Computed values

Calculations on Ag3AsS3 (R3c) (-3.6% biaxial strain in the (0001) plane) with PET-OMAD-S (machine-learned potential) yield an atomic volume of 20.2 A^3/atom. As measured, unstrained Ag3AsS3 (R3c) has a volume of 20.85 Å³/atom (63 K, diffraction).
With DFT-PBE, we obtain for Cu6Hg3As4S12 (R3) (+0.5% uniaxial strain along [0001]) an atomic volume of 21.3 A^3/atom. When unstrained Cu6Hg3As4S12 (R3) is measured, the volume is 20.31 Å³/atom (diffraction).
Calculations on LiH (lithium hydride) (#225) (under uniaxial strain of -0.8% in the [111] direction) with DFT-PBEsol yield an atomic volume of 7.8 A^3/atom. In experiments on unstrained LiH (Fm-3m), the volume is 8.45 Å³/atom (diffraction).
With non-SCC DFTB (tight binding), we obtain for low cristobalite (SiO2) (under uniaxial strain of -1.5% in the [001] direction) an atomic volume of 13.3 A^3/atom. In experiments on unstrained SiO2 (P41212), the volume is 14.35 Å³/atom (diffraction).
With DFT-PBE, we obtain for ScB5P (#99) an atomic volume of 12.0 A^3/atom.
Calculations on ZnTe (zinc telluride) with DFT (r2SCAN) yield an atomic volume of 28.5 A^3/atom. In experiments on it, the volume is 28.22 Å³/atom (diffraction).
With PET-OMat-S (machine-learned potential), we obtain for B2SbP (#115) an atomic volume of 14.8 A^3/atom.
With DFT-PBE, we obtain for intermetallic TaCo4Al (#164) (ferromagnetic (11-20) planes stacked antiferromagnetically) an atomic volume of 12.2 A^3/atom.
Calculations on LuTaO4 (P-4m2) (at 4.5 GPa) with CHGNet 0.3.0 (machine-learned potential) yield an atomic volume of 11.0 A^3/atom. In the lab, LuTaO4 (P2/c) at ambient pressure shows a volume of 11.92 Å³/atom (diffraction).
With DFT (LDA), we obtain for Fe (#139) (under uniaxial strain of +2.4% in the [001] direction) an atomic volume of 9.7 A^3/atom. As measured, unstrained Fe (Im-3m) has a volume of 11.64 Å³/atom (10 K, diffraction).
Calculations on CsSn4As3 (cesium tin arsenide) (#123) with PET-MAD-S 1.6 (machine-learned potential) (remark: doubtful: it relaxed to a cell whose proportions differ from the given one's by over 8%) yield an atomic volume of 31.9 A^3/atom.
With PET-OMat-S+D3(BJ) (machine-learned potential), we obtain for Y3Sc2InN6 (yttrium scandium indium nitride) (#10) an atomic volume of 13.1 A^3/atom.